Task: estimate the DFT-r2SCAN result for In5Se8 (P-42m, No. 111).
Answer: ΔHf -0.60 eV/atom

Q: What does harmonic phonons in HSE06 (as a correction to r2SCAN's, with PBEsol+U's Born charges) give for delafossite CuFeO2?
A: The highest phonon wavenumber from the HSE06 hybrid functional is 739 cm⁻¹, the HSE06-calculated single-axis √⟨u²⟩ of O at T = 0 K is 0.0524 Å, the HSE06 mean force constant of O is 217 N/m, the HSE06-calculated single-axis √⟨u²⟩ of O at T = 298 K is 0.075 Å and the O-projected mean phonon frequency ⟨ω⟩ from HSE06 is 457 cm⁻¹.

Task: estimate the perturbation theory (r2SCAN) result for Hg3BeTe4 (P-43m, No. 215).
Answer: electronic dielectric constant supplied to AMSET 11.6

Q: What does r2SCAN+rVV10 give for the Dy2CdTe4 (210) surface (Fd-3m, No. 227)?
A: The surface formation energy is 0.65 J m-2.

Q: What does DFT-r2SCAN give for Zr3Mn2Ga6 (Pmmn)?
A: The r²SCAN fraction of the positive part of CTE(300 K) compensated by modes with γi < 0 is 0.00 % and the direction-averaged CLTE at 300 K (full QHA with r2SCAN) is 12.3 ×10⁻⁶ K⁻¹.

Task: estimate the DFT-r2SCAN result for the A15 Mo3Ge (111) surface.
Answer: surface formation energy 2.76 J m-2

Q: What does r2SCANh give for R-phase BiFeO3?
A: The volume per atom is 12.4 Å^3/atom.
Measurements on it find a volume of 12.40 Å³/atom (10 K, diffraction).

Task: estimate the r2SCAN+rVV10 result for m-GaTe.
Answer: volumetric mass density 5.38 g/cm^3, formation energy with respect to competing phases -87 meV atom⁻¹ and cohesive energy per atom 3.18 eV/atom
Experimentally, it has a density of 5.44 g/cm³ (monoclinic).

Task: estimate the r2SCAN's bands fitted to HSE06's (with spin-orbit coupling) result for monoclinic ZnWO4.
Answer: Eg used (HSE06+SOC) 4.52 eV

Task: estimate the DFT-PBEsol result for CsCl-type OsAl.
Answer: volumetric mass density 13.46 g/cm^3, formation energy with respect to competing phases 44 meV atom⁻¹ and Fermi-level density of states 0.64 per eV per atom
When it is measured, the density is 13.288 g/cm³ (X-ray).

Q: What does Boltzmann equation in r2SCAN, with Ba's mass set to 40 give for BaTe2 (I4/mcm, No. 140) (temperature: 300, mass of: Ba, mass: 40.0)?
A: The directionally averaged κL at 300 K from the r2SCAN phonon BTE with one element's mass altered is 1.78 W m⁻¹ K⁻¹, the largest principal value of the r2SCAN BTE lattice thermal conductivity tensor at 300 K with the mass of one element artificially altered is 1.80 W m⁻¹ K⁻¹, the r2SCAN BTE phonon thermal conductivity κph in the direction of poorest heat conduction at 300 K, with one element assigned a different mass is 1.74 W m⁻¹ K⁻¹, the lattice thermal conductivity anisotropy κ_max/κ_min at 300 K with one element's mass changed (BTE, r2SCAN) is 1.04, the isotopically pure average lattice thermal conductivity at 300 K (r2SCAN, BTE, one element's mass changed) is 1.81 W m⁻¹ K⁻¹ and the mean fractional linewidth ⟨Γ/ω⟩ at T = 300 K from the phonon BTE (r2SCAN, one element assigned a different mass) is 2.40 %.

Task: estimate the DFT-HSE06 result for FeCrTeO6 (P-421m, No. 113).
Answer: calculated band gap Eg 3.01 eV

Q: What does phonons alone in r2SCAN, at 300 K give for Zr3Al (Pm-3m, No. 221)?
A: The electron MFP at 300 K (r²SCAN, incl. SOC correction if any) is 4.3 nm and the phonon-limited electrical resistivity at 300 K (r2SCAN, including any spin-orbit correction) is 36.51 μΩ·cm.

Task: estimate the Boltzmann equation in r2SCAN, with Sr's mass set to 40.1 result for Sr2CuCoN2 (Pmmm, No. 47) (temperature: 300, mass of: Sr, mass: 40.1) (remark: without scattering by electrons or spins).
Answer: phonon thermal conductivity along the b axis at T = 300 K from r²SCAN Boltzmann transport calculations with the mass of one atomic species modified 24.94 W m⁻¹ K⁻¹ and phonon thermal conductivity in the c direction at 300 K from the BTE with r2SCAN force constants and one element assigned a different mass 5.94 W m⁻¹ K⁻¹

Task: estimate the DFT-r2SCAN result for the (010) surface of Ta5B6 (Cmmm).
Answer: surface formation energy 3.94 J m-2

Task: estimate the DFT-r2SCAN result for Ag2InGaO4 (C2/m, No. 12).
Answer: volume per atom 13.3 Å^3/atom

Q: What does Meep, on r2SCAN give for ScNiB2 (Pnma, No. 62)?
A: The ER of the wire-grid polarizer (WGP) at 365 nm is 21.2 dB and the wire grid polarizer transmission (365 nm) is 65 %.

Task: estimate the strained cells' levels (r2SCAN, without spin-orbit coupling) result for YAgTe2 (P-421m, No. 113).
Answer: CBM deformation potential E_def 0.6 eV

Q: What does r2SCAN+rVV10 give for MgInGaS4 (I-4, No. 82)?
A: The volumetric mass density is 3.46 g/cm^3, the formation energy with respect to competing phases is 39 meV atom⁻¹ and the cohesive energy per atom is 3.86 eV/atom.

Task: estimate the DFT-r2SCAN result for Ra3GaSbO7 (I4mm, No. 107).
Answer: calculated lowest direct bandgap 1.87 eV

Q: What does DFT-r2SCAN give for cubic RbClO4?
A: The volume per atom is 18.4 Å^3/atom.
In experiments on it, the volume is 18.65 Å³/atom (diffraction).

Q: What does DFT-r2SCAN give for CrMnB2 (Amm2, No. 38)?
A: The bulk modulus B is 259 GPa.

Task: estimate the DFT-PBEsol result for the SrSb3O6 (11-23) surface (R-3, No. 148).
Answer: surface formation energy 0.04 J m-2

Q: What does a fit to the RPA's screening (on r2SCAN's bands) give for Mg4CdTe5 (P3m1)?
A: The range-separation parameter μ is 1.09 Å⁻¹.